| formula | space group | case | functional | mean atomic volume [Å^3/atom] | measured |
|---|---|---|---|---|---|
| zinc-blende aluminum monophosphide | - | - | PBEsol | 20.5 | - |
| GeSi3 | R3m | +1.5% biaxial strain in the (0001) plane | PET-OMat-S (machine-learned potential) | 21.7 | - |
| rhombohedral barium metatitanate | - | - | PBEsol | 12.9 | volume 12.84 Å³/atom (diffraction) |
| Cd3ZnSe2Te2 | Cm | -2% uniaxial strain along [001] | LDA | 28.6 | - |